γ-triphosphorus pentanitride (space group Imm2), (100) surface plane, 5.2 Å film by PBE+D4 → ionization energy 6.93 eV
B20-type manganese monogermanide, (001) surface plane, 9.4 Å film by PBEsol → net magnetic moment 1.03 μB/atom
rhombohedral Ta₃CN₂ (space group R32) by r2SCAN+SOC → density of states within about 0.4 eV of the Fermi level 0.429 states/eV per atom
monoclinic TaWSe₄ (space group C2/m), 2D slab, 1 layer by PBE+D3(BJ) → cleavage energy 0.60 J/m2
monoclinic AlBN₂ (space group Cm) by GW (G₀W₀@PBE) → theoretical band gap 6.34 eV
rhombohedral ZnSiSb₂ (space group R3m), Sn at the Si position, 1 in 13 by PBE → density of states within about 0.4 eV of the Fermi level 0.217 states/eV per atom
monoclinic InGaNAs (space group Pm) by PBE → density 5.913 g/cm³, mean distance to the nearest neighbour 2.180 Å, lattice constant a 6.127 Å, lattice constant b 3.706 Å, lattice constant c 6.769 Å, β of the conventional cell 92.21 °
rhombohedral InGa₂Al₂Sb₅ (space group R3m), (112̄0) surface plane, 4.4 Å film by PBE → ionization energy 4.91 eV
rutile-type ruthenium(IV) oxide, (001) surface plane, 7.7 Å film by PBEsol → density of states within about 0.2 eV of the Fermi level 0.488 states/eV per atom
orthorhombic Sc₂InGaN₄ (space group Cmmm) by PBE → lattice constant a 6.373 Å, lattice constant b 9.174 Å, lattice constant c 3.165 Å, density 5.931 g/cm³, mean distance to the nearest neighbour 2.210 Å, mean distance from Ga to its 6 nearest neighbours 2.196 Å
Sn2MoWO10 (space group Pm) by r2SCAN+SOC → mean electron effective mass 1.50 m_e
molybdenum, (110) surface plane, 8.8 Å film by LDA → density of states within about 0.2 eV of the Fermi level 0.944 states/eV per atom
tetragonal MoGeSi (space group I4mm), Pb at the Ge position, 1 in 9 by LDA → density of states within about 0.4 eV of the Fermi level 0.214 states/eV per atom
orthorhombic Ta₂Ag (space group Cmmm), neutral Ta antisite on the Ag site, 36-atom cell by PBE → density of states within about 0.4 eV of the Fermi level 0.921 states/eV per atom
rock-salt zirconium carbide (space group Fm3̄m), (001) surface plane, 7.1 Å film by RPBE (remark: doubtful: it includes the strain energy of another functional's geometry) → surface energy 1.42 J/m2; vs experimental value: ZrC (Fm-3m): mean surface energy 0.9 J/m²
PdNiGeSi (space group Pmn21), (100) surface, 3.4 Å film by PBE → work function 4.49 eV
SiS2-type beryllium bromide by PET-OMAD-S+D3(BJ) (machine-learned potential) → formation energy -1.22 eV/atom; vs experimental value: formation enthalpy -353.7 kJ/mol, or -1.222 eV/atom (298 K)
monoclinic FeCo₂Pd₂ (space group C2/m) by PBEsol → net magnetic moment 1.39 μB/atom
rhombohedral AlInO₃ (space group R3c) by r2SCAN (remark: doubtful: it includes the strain energy of another functional's geometry) → formation energy -2.56 eV/atom
GeSiO4 (space group I-4) by GW (G₀W₀@PBE) → theoretical band gap 7.99 eV
monoclinic ordered Ga₀.₂₅Al₀.₇₅N (space group Cm) by PBEsol → theoretical band gap 3.43 eV; vs experimental value: Ga0.25Al0.75N (alloy, P63mc): band gap 5.2 eV (film, doped, 295 K, photoluminescence)
hexagonal CsRbNi₂Cl₆ (space group P6̄m2) by LDA (remark: doubtful) → mean electron effective mass 2.63 m_e
anti-CdI2-type dititanium oxide, (101̄0) surface plane, 10.2 Å film by PBEsol → mean distance to the nearest neighbour 2.053 Å, distance between the film's outermost nuclei 8.955 Å, shortest distance between two atoms 1.980 Å
Ge2AsP (space group Cm) by PBE+D3(BJ) → hole mass (harmonic mean over directions) 0.309 m_e